K3FeSe3 (P21/c): calculated and measured properties

Volume: calculated: r²SCAN+rVV10 29.84 Å³/atom | experiment: 30.46 Å³/atom (diffraction)